Formula  Space group  Case  experiment  Functional  Result
HfZrPtSe6  P3m1  -  -  DFT-HSE06  theoretical band gap 0.56 eV
AgPN2  I-42d  at 16 GPa  -  DFT-PBEsol  static permittivity 10.7
B2 NiIn  -  -  -  DFT-PBEsol  volume 14.9 Å³/atom
LaAg  Cmcm  -  LaAg (Pm-3m): volume 26.58 Å³/atom (diffraction)  AM05  volume 27.5 Å³/atom
Zn2GaBiO6  No. 146  -  -  GW (G0W0 from HSE06)  theoretical smallest direct gap 2.371 eV
MoSi3C4  P3m1  -  -  GFN1-xTB (tight binding)  density of states within about 0.2 eV of the Fermi level 0.323 states/eV per atom
CuAlGe  No. 216  -  -  PET-OMAD-S (machine-learned potential)  lowest optical phonon at the zone centre (negative if imaginary) 107.5 cm⁻¹
Ba2Zn4AlGaSn2  Amm2  -  -  DFT-PBEsol  energy of formation -0.38 eV/atom